Simulation summary

Task: estimate the GGA-PBE result for the (110) ScInN2 surface (#123) (t_film = 4.6 Å).
Answer: mean distance to the nearest neighbour 2.200 Å, distance between the film's outermost nuclei 2.398 Å and shortest distance between two atoms 2.101 Å

Q: What does GGA-PBE give for the (010) Ti2Nb3CN4 surface (#71) (t_film = 6.5 Å)?
A: The density of states within about 0.2 eV of the Fermi level is 0.421 states/eV per atom.

Q: What does PBE+D3(BJ) give for HfZrSe2Te2 (#10)?
A: The density of states within about 0.4 eV of the Fermi level is 0.243 states/eV per atom.

Task: estimate the PBE+D4 result for a substitutional chlorine impurity at the sulfur site (site 1 of 2) in Al4TeSeS2 (#156) (1/8 substitution).
Answer: calculated gap between filled and empty levels 0.000 eV

Task: estimate the PET-OMat-S (machine-learned potential) result for a substitutional silver impurity at the magnesium site in antifluorite Mg2Ge (#225) (1/32 substitution).
Answer: substitution energy 0.48 eV

Task: estimate the GGA-PBEsol result for the (10-10) surface of CoAg (P63/mmc) (9.2 Å film).
Answer: density of states within about 0.2 eV of the Fermi level 1.047 states/eV per atom, spin polarisation near the Fermi level -67.01 % and largest spin moment on one atom 1.700 μB

Task: estimate the GGA-PBE result for the (100) PtPdSi2 surface (#31) (t_film = 3.6 Å).
Answer: work function 4.93 eV

Q: What does GGA-PBEsol give for a nanosheet of Ti2STe2Se?
A: The work function is 5.06 eV.

In the lab, HgTe (F-43m) shows an ionisation energy of 5.5 eV (photoelectric threshold).
Task: estimate the GGA-PBE result for the (10-10) cinnabar HgTe surface (t_film = 15.1 Å).
Answer: ionization potential 5.16 eV

Task: estimate the GGA-PBEsol result for Na6AgAuO2 (Fm-3m) (remark: doubtful).
Answer: static permittivity 13.9

Task: estimate the rSCAN result for the (010) surface of Sr3P4 (Fdd2) (8.6 Å film) (remark: doubtful: it includes the strain energy of another functional's geometry).
Answer: surface energy 0.59 J/m²

Q: What does PBE0@PBE give for the (10-10) MgZnSe2 surface (#186) (t_film = 3.6 Å)?
A: The electron affinity is 2.86 eV.

Q: What does GGA-PBEsol give for the (100) surface of SrCu2Sb2 (P4/nmm) (6.8 Å film)?
A: The density of states within about 0.2 eV of the Fermi level is 0.383 states/eV per atom.

Q: What does GGA-PBE give for MgZnO2 (#59)?
A: The volume is 9.9 Å³ per atom.

Q: What does DFT-LDA give for LiTi2O4 (I41/amd)?
A: The density of states within about 0.4 eV of the Fermi level is 0.357 states/eV per atom.

Q: What does GGA-PBEsol give for a slab model of the (10-10) surface of AlN (thickness ≈ 8 Å, B substituted for the outermost Al)?
A: The ionization potential is 6.51 eV.

Measurements on bulk SiO2 (P42/mnm) find an optical gap of 8.75 eV (single crystal, 290 K, optical absorption threshold).
Q: What does PBE0@PBE give for the (001) surface of α-cristobalite SiO2 (P41212) (7.1 Å film)?
A: The calculated smallest direct gap is 6.232 eV.

Experimentally, bulk WMoSe4 (alloy, P63/mmc) has a smallest direct gap of 1.56 eV (optical absorption at room temperature).
Task: estimate the vdW-DF-C09 result for a nanosheet of WMoSe4 (#8) (2-layer stack).
Answer: calculated smallest direct gap 1.464 eV

Q: What does SevenNet-l3i5 (machine-learned potential) give for a substitutional lead impurity at the indium site in Y3In2N5 (#166) (1/6 substitution)?
A: The substitution energy is 1.79 eV.

Task: estimate the DFT-LDA result for Zn substituting for Ga in GaBP2 (R3m) (under +1% of biaxial strain in the (0001) plane ({111} on the underlying cubic axes), 1 in 7) (remark: doubtful: it includes the strain energy of another functional's geometry).
Answer: substitution energy 0.51 eV

Q: What does GGA-PBE give for the (100) WRuN surface (#129) (t_film = 5.7 Å) (remark: doubtful: the cells may differ in a second way, such as a distortion that only some of them made, so their differences needn't come from the stated change)?
A: The work function is 4.97 eV.

Q: What does PBE+D3(BJ) give for Hf3ZrN4Cl4 (#8)?
A: The calculated smallest direct gap is 2.409 eV.

Task: estimate the GGA-PBEsol result for the (010) GaAlAs2 surface (#8) (t_film = 10.1 Å).
Answer: calculated smallest direct gap 1.190 eV

Q: What does GGA-PBE give for the (010) Mg2CdHg2S2Te3 surface (#8) (t_film = 8.7 Å)?
A: The electron affinity is 3.88 eV.

Q: What does GGA-PBE give for YCoNi4 (#65)?
A: The net moment is 0.44 μB per atom.

Task: estimate the DFT-LDA result for a neutral Hf vacancy in HfO2 (P42/nmc) (24-atom cell, Hf-rich) (remark: doubtful: it includes the strain energy of another functional's geometry).
Answer: defect formation energy 17.54 eV

Q: What does r²SCAN give for GaAl5As2P4 (Cm) (remark: doubtful: it includes the strain energy of another functional's geometry)?
A: The energy of formation is -0.31 eV per atom.

Q: What does GGA-PBE give for a slab model of the (001) surface of ZrO2 (thickness t ≈ 8 Å)?
A: The electron affinity is 2.34 eV.

Q: What does PET-MAD-S 1.6 (machine-learned potential) give for Ta2TiVSi8 (#8)?
A: The energy of formation is -0.38 eV per atom.

Task: estimate the PET-MAD-S 1.6 (machine-learned potential) result for the (11-20) GaAlN2 surface (#156) (t_film = 6.3 Å).
Answer: surface energy 2.16 J/m²

Q: What does GGA-PBE give for the (110) BNbO4 surface (#141) (t_film = 8.7 Å)?
A: The ionization potential is 7.83 eV.

Task: estimate the GGA-PBE result for the (10-10) surface of Mn3Pt (P63/mmc) (8.9 Å film) (remark: doubtful).
Answer: work function 4.89 eV